1. SrLa4Co2 (P-1): r²SCAN mean Bader charge (Sr) 0.75 e, mean Bader charge (La) 0.46 e, mean Bader charge (Co) -1.31 e
2. Sr11P10 (I4/mmm): r2SCAN+rVV10 nearest neighbours (P–P) 2.29 Å, nearest neighbours (Sr–P) 2.87 Å
3. Cl2 Cs2 F4 Rh1 (I4/mmm, No. 139): r²SCAN electron mass (along c) 39 m_e
4. Na2Cu5Si4O14 (P-1): HSE calculated band gap 4.04 eV
5. I6 Na1 Rb2 U1 (P2₁/c, No. 14): r2SCAN+U mean Bader basin volume (Rb) 31.3 Å³, mean Bader basin volume (Na) 10.5 Å³, mean Bader basin volume (U) 24.3 Å³, mean Bader basin volume (I) 57.8 Å³
6. F11 Rb1 Tc2 (Ibam, No. 72): r²SCAN volume 17.9 Å³ per atom
7. Ag2 Au1 Ba8 Ir1 (P2/m, No. 10): r²SCAN elastic constant (C44) 8.9 GPa, elastic constant (C55) 10.3 GPa, elastic constant (C66) 7.5 GPa, elastic constant (C15) -0.1 GPa, elastic constant (C25) 1.6 GPa, elastic constant (C35) -0.4 GPa
8. C8H12ClNO6 (P-1): r2SCAN+rVV10 hole mass (at 10° from c) 5.3 m_e, hole mass (at 13° from the normal to the ac plane) 30 m_e, hole mass (at 8° from a) 48 m_e
9. La2FeZnC (P4/mmm): r²SCAN shear modulus 38.7 GPa, Young's modulus 99.3 GPa, Poisson ratio 0.28, density 6.32 g/cm³, hydrostatic bulk modulus 75.8 GPa, universal anisotropy index 1.6
10. Ba1 Ga1 Rh1 Sr1 (R3m, No. 160): r2SCAN+rVV10 shear modulus 7.0 GPa, Young's modulus 19.2 GPa, Poisson ratio 0.37, density 4.80 g/cm³, hydrostatic bulk modulus 22.6 GPa, universal anisotropy index 3.0
11. hexagonal Na3P (P63/mmc): r2SCAN + spin-orbit coupling valence spin splitting 0.00 meV, valence spin splitting coefficient α 0.00 eV Å, conduction spin splitting 0.00 meV, conduction spin splitting coefficient α 0.00 eV Å
12. In2UI4Cl2 (C2/m): r2SCAN+rVV10 quadrupole coupling size (I) 156 MHz, highest NQR line (I) 46.5 MHz, field gradient Vzz (Cl) 3.29 ×10²¹ V/m², field gradient's asymmetry (Cl) 0.28, quadrupole coupling size (Cl) 6.50 MHz, highest NQR line (Cl) 3.29 MHz
13. B1 Co1 H2 Na1 O9 P2 (P2₁/c, No. 14): HSE calculated band gap 4.94 eV
14. Ga3 Ni1 (Pnma, No. 62): r²SCAN formation energy -0.21 eV per atom
15. Cr1 Cu1 Fe1 Te4 (P4₁22, No. 91): r²SCAN field gradient Vzz (Cr) -0.59 ×10²¹ V/m², field gradient's asymmetry (Cr) 0.05, quadrupole coupling size (Cr) 2.13 MHz, highest NQR line (Cr) 1.07 MHz
16. Cs1 H6 Ir1 Zn1 (P312, No. 149): r²SCAN distance to the next valence band 0.00 eV
17. B4 Ce1 O12 V3 (R32, No. 155): HSE calculated band gap 2.96 eV
18. C4 Hg1 Mn1 N4 Se4 (I-4, No. 82): r²SCAN electron density of states mass 1.5 m_e, effective density of conduction states at 300 K 4.6e+19 per cm³, distance to the next conduction band of its spin 0.02 eV, hole mass 4.3 m_e, hole density of states mass 5.1 m_e, effective density of valence states at 300 K 2.9e+20 per cm³
19. Ge4 Ni3 Sc2 (Cmce, No. 64): r²SCAN electrons per atom (filled shells, Sc 3d) 2.0, band centre from the Fermi level (filled shells, Sc 3d) -2.28 eV, electrons per atom (filled shells, Ni 3d) 8.9, band centre from the Fermi level (filled shells, Ni 3d) -2.35 eV, electrons per atom (filled shells, Ge 4s) 1.4, band centre from the Fermi level (filled shells, Ge 4s) -9.22 eV
20. Cu12 Ni1 Pd3 (P4/mmm, No. 123): r²SCAN calculated band gap 0.00 eV
21. Hf1 O6 Sc2 V1 (R3, No. 146): r2SCAN+U shifted to the HSE06 gap refractive index at 589 nm (across c) 2.23, refractive index at 589 nm (along c) 2.16
22. Cl3 Co1 Li1 (P2₁/m, No. 11): r2SCAN+U+rVV10 magnetic moment 0.00 μB per atom
23. Mg1 Pr1 Rh1 (Pnma, No. 62): r²SCAN volume 22.1 Å³ per atom; vs measured: volume 21.75 Å³/atom (diffraction)
24. CdZnTe2 (I-42d): r2SCAN+rVV10 shear modulus 18.5 GPa, Young's modulus 49.2 GPa, Poisson ratio 0.33, density 5.77 g/cm³, hydrostatic bulk modulus 47.2 GPa, universal anisotropy index 0.82
25. Cs3 Pu3 Sb1 Se8 (R-3m, No. 166): r2SCAN+rVV10 magnetic moment 0.93 μB per atom
26. Ga1 O1 (P4₁2₁2, No. 92): r²SCAN elastic constant (C11) 112 GPa, elastic constant (C12) 89.0 GPa, elastic constant (C13) 80.7 GPa, elastic constant (C33) 213 GPa, elastic constant (C44) 44.6 GPa, elastic constant (C66) 62.9 GPa
27. Br2 F2 Os1 (Cmmm, No. 65): r2SCAN+rVV10 shifted to the HSE06 gap refractive index at long wavelengths 2.23, electronic permittivity 4.96, refractive index at 589 nm 2.39, birefringence at long wavelengths 0.523, birefringence at 589 nm 0.642, onset of direct absorption at 1 per μm 2.50 eV
28. LaAu2Ge2 (I4/mmm): r²SCAN (remark: metallic, and in good metals electrons carry most of the heat) electronic thermal conductivity by Wiedemann Franz at 300 K (PBEsol) 30 W/(m K), bulk over shear modulus 2.66, longitudinal sound speed 3.74 km/s, transverse sound speed 1.87 km/s, mean sound speed 2.10 km/s, Debye temperature 227 K, minimum lattice thermal conductivity 0.55 W/(m K)
29. Li8Sb2Se (Immm): r²SCAN nearest neighbours (Li–Se) 2.54 Å, nearest neighbours (Li–Li) 2.67 Å, nearest neighbours (Li–Sb) 2.81 Å
30. Cu1 Ni1 Ru1 Ta1 (Pmmm, No. 47): r²SCAN calculated band gap with spin-orbit coupling 0.00 eV
31. Ce2 S6 Sc1 Tl3 (C2/m, No. 12): r2SCAN+rVV10 (remark: One compound that might be among its lowest competing phases, Ce3ScS6 (structure by analogy, space group Pnnm, with 40 atoms in its primitive cell), went uncalculated, so the energy above the hull may be too low) energy above hull 19 meV/atom
32. C₁₅H₂₆O₃S (P1, No. 1): r2SCAN + spin-orbit coupling valence spin splitting 0.00 meV, conduction spin splitting 0.00 meV